Computed values

DFT-PBEsol predicts that Ca2Y3Ge3 in P63/mcm has a shear modulus of 46 GPa and a Young's modulus of 110 GPa.

DFT-r2SCAN gives LaFe2Ge2 in I4/mmm a shear modulus of 46 GPa and a Young's modulus of 120 GPa.

DFT-r2SCAN predicts that CeO6Te2 in #14 has a shear modulus of 21 GPa and a Young's modulus of 53 GPa.

In experiments on Si4Ti5 (P41212), the Young's modulus is 241 GPa (polycrystal, nanoindentation at 50 mN). DFT-r2SCAN predicts that Si4Ti5 in #62 has a shear modulus of 102 GPa and a Young's modulus of 249 GPa.

DFT-r2SCAN gives Ti6Ru2C5 in R-3m a shear modulus of 133 GPa and a Young's modulus of 337 GPa.

DFT-r2SCAN gives Co9Fe3Nb2P7 in #174 a shear modulus of 123 GPa and a Young's modulus of 315 GPa.

r2SCAN+U gives CuMg30MnO32 in #123 a shear modulus of 121 GPa and a Young's modulus of 293 GPa.

DFT-r2SCAN gives ilmenite-type GeO3Zn in #148 a shear modulus of 63 GPa and a Young's modulus of 169 GPa.

DFT-r2SCAN predicts that KPt2Zn4 in #123 has a shear modulus of 17 GPa and a Young's modulus of 45 GPa.

DFT-r2SCAN predicts that BaCa2O3 in #164 has a shear modulus of 58 GPa and a Young's modulus of 146 GPa.

DFT-r2SCAN gives AlCuLiZn in #216 a shear modulus of 57.4 GPa and a Young's modulus of 143 GPa.

r2SCAN+rVV10 predicts that AlCuP4 in #76 has a shear modulus of 51 GPa and a Young's modulus of 128 GPa.

DFT-r2SCAN gives Co31Pt9Cu6Ge2 in P3m1 a shear modulus of 87 GPa and a Young's modulus of 229 GPa.

DFT-r2SCAN gives AlCuSTe in #9 a shear modulus of 32 GPa and a Young's modulus of 84 GPa.

DFT-r2SCAN gives CaNi4Y in #71 a shear modulus of 41 GPa and a Young's modulus of 107 GPa.

DFT-r2SCAN predicts that N6Re3Zn in #193 has a shear modulus of 69 GPa and a Young's modulus of 184 GPa.